DFT results

SiGe [P3m1] by DFT-LDA → lattice constant a 3.899 Å, lattice parameter c 19.09 Å
Mo₂P₄TaW [Amm2] by DFT (PBEsol) → lattice constant a 3.224 Å, unit-cell edge length b 6.432 Å, lattice parameter c 11.19 Å
Ni₃Sb₄Zr₃ [I4̄3d], Sn_Sb, x_Sn = 12.5% by r2SCAN meta-GGA → lattice constant a 9.104 Å, average bond length at the dopant site (3 nearest neighbors) 2.532 Å, relative change in volume per atom 0.322 %
Mo₂S₆W [Cm] by PBE+D3(BJ) → lattice constant a 12.14 Å, unit-cell edge length b 3.154 Å, lattice parameter c 9.439 Å, mass density 6.080 g/cm3, mean NN distance 2.400 Å, conventional unit cell angle β 120.9 °
beta-ZrSi [Cmcm] by DFT (PBE) → lattice constant a 3.779 Å, unit-cell edge length b 9.961 Å, lattice parameter c 3.765 Å, mass density 5.591 g/cm3, mean NN distance 2.600 Å, closest atom–atom distance 2.451 Å; vs observed: a = 3.752, b = 9.9, c = 3.749 Å (powder, Debye-Scherrer X-ray diffraction, on the paper's own axes); ZrSi (B27, Pnma): density = 5.69 g/cm³ (calculated from X-ray cell)
ordered Ta₀.₇₅Nb₀.₂₅S₂ [Cm] by PBE+D3(BJ) → lattice constant a 6.604 Å, unit-cell edge length b 23.37 Å, lattice parameter c 3.297 Å
CaCu₂Si₂ [I4/mmm] by DFT (PBE) → lattice constant a 4.066 Å, lattice parameter c 9.882 Å, mass density 4.540 g/cm3, mean NN distance 2.534 Å, closest atom–atom distance 2.375 Å; vs observed: a = 4.04, c = 10 Å
C₃HfNbTa [I4mm] by DFT (PBE) → lattice constant a 3.206 Å, lattice parameter c 13.59 Å
IrNiSi₂ [Pmn2₁], Cu_Ir, x_Cu = 12.5% by r2SCAN meta-GGA → lattice constant a 3.380 Å, unit-cell edge length b 5.288 Å, lattice parameter c 5.898 Å, average bond length at the dopant site (10 nearest neighbors) 2.554 Å, relative change in volume per atom -0.779 %
AlGa₅Sb₆ [C222], Si_Sb (next to 1 Al and 3 Ga), x_Si = 8.33% by DFT (PBEsol) → lattice constant a 6.086 Å, unit-cell edge length b 18.22 Å, lattice parameter c 6.055 Å, average bond length at the dopant site (4 nearest neighbors) 2.425 Å, relative change in volume per atom -2.436 %
ordered Sc₀.₅In₀.₅N [P4/mmm] by DFT (PBE) → lattice constant a 3.255 Å, lattice parameter c 4.660 Å, mass density 6.317 g/cm3, mean NN distance 2.302 Å, average distance d_avg from In to the 6 nearest atoms 2.311 Å
CoNi₃Si₈ [Cmmm], Mn_Ni (site 1 of 2), sublattice concentration 1/6 by DFT (PBEsol) → lattice constant a 7.569 Å, unit-cell edge length b 10.71 Å, lattice parameter c 3.785 Å, average bond length at the dopant site (8 nearest neighbors) 2.293 Å, relative change in volume per atom 0.008 %
ordered CdS₀.₅Se₀.₅ [R3̄m] by DFT (PBEsol) → lattice constant a 3.902 Å, lattice parameter c 19.16 Å
C₂K₂Pd [P3̄m1] by DFT-LDA → lattice constant a 4.959 Å, lattice parameter c 5.187 Å; vs observed: a = 5.076 Å (4 K, neutron powder diffraction)
AlGa₃In₄N₈ [P3m1], Pb_In (site 2 of 4), sublattice concentration 1/12 by r2SCAN meta-GGA → lattice constant a 3.357 Å, lattice parameter c 22.11 Å, average bond length at the dopant site (4 nearest neighbors) 2.204 Å, relative change in volume per atom 0.931 %
BCo [Pnma] by DFT (PBEsol) → lattice constant a 5.079 Å, unit-cell edge length b 3.050 Å, lattice parameter c 3.882 Å; vs observed: a = 5.247, b = 3.045, c = 3.954 Å (Guinier powder XRD, on the paper's own axes)
ordered InBr₀.₅Cl₀.₅, atomically thin sheet by DFT (PBEsol) → lattice constant a 4.385 Å, mean NN distance 2.878 Å, geometric thickness (center to center of the outermost atoms) 3.463 Å, average distance d_avg from Cl to the 5 nearest atoms 3.098 Å, average distance d_avg from Br to the 5 nearest atoms 3.102 Å
Y2PdNiBi2 [R3m], Cu substituting for Ni, 1 in 4 by r2SCAN meta-GGA → lattice constant a 4.666 Å, lattice parameter c 22.82 Å, average bond length at the dopant site (8 nearest neighbors) 2.871 Å, relative change in volume per atom 0.913 %
Ge₆Si [P1̄], Bi_Ge (site 1 of 6), sublattice concentration 1/24 by DFT (PBE) → lattice constant a 4.100 Å, unit-cell edge length b 9.123 Å, lattice parameter c 10.01 Å, average bond length at the dopant site (4 nearest neighbors) 2.737 Å, relative change in volume per atom 3.888 %
Ca2Si2As3Br3 [Cm] by DFT (PBEsol) → lattice constant a 18.77 Å, unit-cell edge length b 4.078 Å, lattice parameter c 7.083 Å, mass density 3.720 g/cm3, mean NN distance 2.549 Å, conventional unit cell angle β 98.50 °
MoS₆W₂ [Cm] by PBE+D3(BJ) → lattice constant a 16.40 Å, unit-cell edge length b 3.156 Å, lattice parameter c 6.289 Å, mass density 6.994 g/cm3, mean NN distance 2.403 Å, conventional unit cell angle β 106.8 °
NbWSi4 [C2/m], Hf substituting for Nb, under -3% of biaxial strain in the (001) plane ({101} on the underlying tetragonal axes), 25% Hf by DFT (PBEsol) → lattice constant a 8.355 Å, unit-cell edge length b 3.131 Å, lattice parameter c 6.644 Å, average bond length at the dopant site (10 nearest neighbors) 2.670 Å, relative change in volume per atom 0.906 %
GaIn₃SSe₃ [P3m1], Si_Ga, sublattice concentration 1/4 by r2SCAN+D3(BJ) → lattice constant a 3.927 Å, lattice parameter c 16.51 Å, average bond length at the dopant site (4 nearest neighbors) 2.439 Å, relative change in volume per atom 0.010 %
Ga₂N₃Sc [P6₃mc], As_N (next to 3 Ga and 1 Sc), sublattice concentration 1/24 by DFT (PBE) → lattice constant a 3.347 Å, lattice parameter c 16.17 Å, average bond length at the dopant site (4 nearest neighbors) 2.399 Å, relative change in volume per atom 2.849 %
cubic GaSb by r2SCAN meta-GGA → lattice constant a 6.130 Å; vs observed: a = 6.09 Å (cubic, single crystal)
IrLaSi₃ [I4mm] by r2SCAN meta-GGA → lattice constant a 4.286 Å, lattice parameter c 9.872 Å; vs observed: a = 4.282, c = 9.838 Å (diffraction)
ordered PbTe₀.₅S₀.₅ [R3̄m] by DFT (PBE) → lattice constant a 4.441 Å, lattice parameter c 21.78 Å, mass density 7.687 g/cm3, mean NN distance 3.092 Å, closest atom–atom distance 3.038 Å
collapsed tetragonal As₂CaFe₂ by DFT (PBEsol) → lattice constant a 3.948 Å, lattice parameter c 10.21 Å, mass density 6.297 g/cm3, mean NN distance 2.456 Å, closest atom–atom distance 2.291 Å; vs observed: a = 3.886, c = 11.714 Å (tetragonal ThCr2Si2-type, powder X-ray diffraction)
Ga, film, in (010) orientation,, thickness t ≈ 12 Å by DFT (PBE) → lattice constant a 4.587 Å, unit-cell edge length b 4.604 Å, mean NN distance 2.648 Å, geometric thickness (center to center of the outermost atoms) 9.652 Å
BeS₂Zn [P3m1], As_S (next to 3 Be and 1 Zn), -3% biaxial strain in the (0001) plane, 1/18 doping by DFT (PBE) → lattice constant a 3.531 Å, lattice parameter c 6.158 Å, average bond length at the dopant site (4 nearest neighbors) 2.256 Å, relative change in volume per atom 0.687 %
CuLaSb₂ [P4/nmm] by DFT (PBEsol) → lattice constant a 4.342 Å, lattice parameter c 10.19 Å; vs observed: a = 4.367, c = 10.373 Å (295 K, powder XRD with Si standard)
NiO₆Sr₂Te [I4/m], Ba_Sr, sublattice concentration 1/6 by DFT (PBEsol) (remark: not the ground state) → lattice constant a 5.546 Å, lattice parameter c 8.077 Å, average bond length at the dopant site (8 nearest neighbors) 2.728 Å, relative change in volume per atom 1.229 %